Calculated properties

crystal, space group, case, method, result, measured
SnS₃, "P2₁/m, No. 11", -, optB86b-vdW, ρ 3.71 g/cm3; energy above the convex hull of competing phases 103 meV atom⁻¹, -
ilmenite-type LiNbO₃, "R3̄, No. 148", -, r2SCAN, mean atomic volume 11.1 Å3/atom, volume 11.26 Å³/atom (diffraction)
O1-NiO2, P-3m1, -, r2SCAN+U+rVV10, net magnetic moment μ 0.00 μB/atom, -
Sc2Ni3Ru, P63/mmc, (10-12) surface, r2SCAN, surface formation energy 2.03 J m⁻², -